Calculations on Hg$_4$Hf$_5$N$_4$ in P6$_3$/mmc, No. 194 with r2SCAN meta-GGA yield an average volume per atom of 16 Å³ per atom.
With r2SCAN meta-GGA, we obtain for scandium monogermanide (ScGe) in P-62m, No. 189 an average volume per atom of 21 Å³ per atom.
With r2SCAN meta-GGA, we obtain for red lead (Pb$_3$O$_4$) an average volume per atom of 19 Å³ per atom. Measurements on Pb3O4 (P42/mbc) find a volume of 18.20 Å³/atom (293 K, diffraction).
Calculations on LaMg2Ni9 in R-3m with r2SCAN meta-GGA yield an average volume per atom of 13 Å³ per atom.
Calculations on KBa$_5$BiZn$_3$Ge$_5$O$_{21}$ in P2$_1$, No. 4 with r2SCAN meta-GGA yield an average volume per atom of 17 Å³ per atom.
Calculations on MgHfPt$_2$Sb$_2$ in P-4m2, No. 115 with r²SCAN+rVV10 yield an average volume per atom of 21 Å³ per atom.
With r2SCAN meta-GGA, we obtain for Mn$_{40}$Fe$_{15}$B in P1, No. 1 an average volume per atom of 13 Å³ per atom.
Calculations on CdS2 in Pnnm with r2SCAN meta-GGA yield an average volume per atom of 22 Å³ per atom.
Calculations on Ag$_7$MnHfV$_7$F$_{48}$ in C2/m, No. 12 with r²SCANh yield an average volume per atom of 15 Å³ per atom.
With r²SCAN+rVV10, we obtain for GeOsS in P2$_1$/c, No. 14 an average volume per atom of 16 Å³ per atom.
Calculations on VReFeSi in F-43m with r2SCAN meta-GGA yield an average volume per atom of 12 Å³ per atom.
With r2SCAN meta-GGA, we obtain for NaLi$_3$F$_4$ in Pm-3m, No. 221 an average volume per atom of 9 Å³ per atom.
Calculations on NiCu$_4$C$_4$ in P-3m1, No. 164 with r2SCAN meta-GGA yield an average volume per atom of 11 Å³ per atom.
With r2SCAN meta-GGA, we obtain for VFeSn in F-43m, No. 216 an average volume per atom of 18 Å³ per atom.
With PBE0, we obtain for Li$_2$Ca$_{11}$Mg$_{21}$Pd$_2$O$_{36}$ in Cm, No. 8 an average volume per atom of 11 Å³ per atom.
Calculations on Cu$_2$TiO$_3$ in C2/m, No. 12 with r2SCAN meta-GGA yield an average volume per atom of 14 Å³ per atom.
With r²SCAN+rVV10, we obtain for BaTh2N3F in Pnma an average volume per atom of 18 Å³ per atom.
With r²SCAN+U, we obtain for 6H-BaFeO3 in P63/mmc an average volume per atom of 13 Å³ per atom. Experiment gives BaFeO3 (R3m) a volume of 13.08 Å³/atom (293 K, diffraction).
Calculations on SnAs3 in R-3m with r²SCAN+rVV10 yield an average volume per atom of 26 Å³ per atom.
Calculations on Na2MoO4 in Fd-3m with HSE06 hybrid DFT yield an average volume per atom of 14 Å³ per atom. Experiment gives Na2MoO4 (Fd-3m) a volume of 13.50 Å³/atom (298 K, diffraction).
Calculations on Ti$_3$Mo$_2$ in R-3m, No. 166 with r2SCAN meta-GGA yield an average volume per atom of 16 Å³ per atom.
Calculations on Mg8Hg2AlMoTe12 in P1 with r²SCAN+rVV10 yield an average volume per atom of 33 Å³ per atom.
Calculations on Sc$_7$Ta$_2$N$_7$ in P4/nmm, No. 129 with r2SCAN meta-GGA yield an average volume per atom of 12 Å³ per atom.
With r2SCAN meta-GGA, we obtain for Ca4Ir2Si in P4/mmm an average volume per atom of 24 Å³ per atom.